Computed values

r2SCAN-L predicts that WRu2Ni (P4/mmm) (-1% [001] uniaxial strain) has a volume of 13.5 Å³/atom. BLYP gives VPd2Ag (P4/mmm) a volume of 16.3 Å³/atom. r2SCAN meta-GGA gives CoIr5 (P4/mmm) a volume of 13.7 Å³/atom. AM05 predicts that ordered Mg0.5Cd0.5O (R3m) (4 GPa) has a volume of 13.6 Å³/atom. r2SCAN meta-GGA gives ZrMg2Ga (I4/mmm) a volume of 20.5 Å³/atom. SevenNet-0 (machine-learned potential) gives Cs2Ag2SeTe (P4mm) a volume of 34.6 Å³/atom. HSE06 hybrid DFT predicts that Ru3Zn (Pmmm) has a volume of 13.3 Å³/atom. PET-OMat-S (machine-learned potential) gives Fe2O5 (C2/m) (remark: not the ground state) a volume of 12.1 Å³/atom. PET-OMat-S (machine-learned potential) gives Y2MoAl3 (R-3m) a volume of 20.2 Å³/atom. GGA-PBEsol gives NbVFe (Imma) (biaxially strained by +1.2% in the (010) plane) a volume of 13.7 Å³/atom. HSE06 hybrid DFT gives PbGeSi4 (P3m1) a volume of 23.3 Å³/atom. In experiments on CrSb2 (Pnnm), the volume is 22.59 Å³/atom (diffraction). r2SCAN meta-GGA predicts that CrSb2 (I4/mcm) has a volume of 22.0 Å³/atom. r2SCAN+D3(BJ)-ATM gives V2CuS4 (Imm2) (at 10 GPa) a volume of 14.8 Å³/atom. r2SCAN meta-GGA gives PbSnTe2 (R3m) (+2.4% [1-100] uniaxial strain) a volume of 35.7 Å³/atom. r2SCAN+SOC gives TaNbSi3C5 (P3m1) (6 GPa) a volume of 11.6 Å³/atom. CHGNet 0.3.0 (machine-learned potential) gives NiPt (R-3m) (+0.75% biaxial strain in the (10-10) plane) a volume of 13.6 Å³/atom. N12 gives MgCdS2 (R-3m) a volume of 23.6 Å³/atom. GGA-PBEsol gives Sn3Si7 (Imm2) a volume of 23.8 Å³/atom. r2SCAN meta-GGA predicts that Ga2Al2BP5 (R3m) has a volume of 18.7 Å³/atom. r2SCAN+D3(BJ)-ATM+SOC predicts that LaScIn2N4 (Cmmm) has a volume of 13.7 Å³/atom. GGA-PBEsol predicts that CsRbK2Zn2O4 (Amm2) has a volume of 22.3 Å³/atom. Experimentally, Sn2S3 (Pnma) has a volume of 23.34 Å³/atom (diffraction). rVV10 predicts that Sn2S3 (C2/m) has a volume of 24.0 Å³/atom. As measured, SiC (27-layer polytype, R3m) has a volume of 10.34 Å³/atom (diffraction). Tersoff (force field) predicts that SiC (Pnnm) has a volume of 10.4 Å³/atom. HISS predicts that CdBi3N (Pm-3m) has a volume of 23.9 Å³/atom. PET-OMat-S (machine-learned potential) gives Zr3Ti3Ge2Si (P-62m) a volume of 18.1 Å³/atom. In the lab, K3Cu3P2 (R-3m) at ambient pressure shows a volume of 23.53 Å³/atom (diffraction). PET-OMat-S+D3(BJ) (machine-learned potential) predicts that K3Cu3P2 (R-3m) (2 GPa) has a volume of 20.9 Å³/atom. DFT-LDA predicts that Ag2NiSi (P6_3/mmc) has a volume of 14.4 Å³/atom. DFT-LDA gives SrSnSSe (Pmm2) a volume of 26.4 Å³/atom. Experiment gives AlN (P63mc) a volume of 10.43 Å³/atom (diffraction). AM05 gives AlN a volume of 10.5 Å³/atom. N12 predicts that ordered Ga0.5Al0.5P (R3m) (biaxially strained by +0.75% in the (0001) plane) has a volume of 20.0 Å³/atom. HSE06 hybrid DFT gives NaAgTiF6 (P312) a volume of 15.3 Å³/atom. r2SCAN meta-GGA predicts that Nb11Os (Immm) (at 12 GPa) has a volume of 16.6 Å³/atom.